Simulation summary

compound; space group; functional; volume [Å3/atom]; lab value
CdZnS2; P3m1; PBEsol; 21.9; -
hexagonal AuAg; No. 187; PBE; 17.8; -
zircon-type ZrSiO4; -; RPBE; 11.4; volume 10.94 Å³/atom (diffraction)
trigonal ordered In0.5Al0.5S0.5Se0.5; No. 156; PBE+D3(BJ); 25.0; -
orthorhombic TiTaAl4; No. 38; r2SCAN; 15.8; -
rhombohedral thallium arsenic selenide; No. 160; PBEsol; 27.6; volume 28.50 Å³/atom (diffraction)
Si4Ge3Sn; Pm; GFN1-xTB (tight binding); 23.9; -
tetragonal Na2BrF; No. 123; revPBE; 23.0; -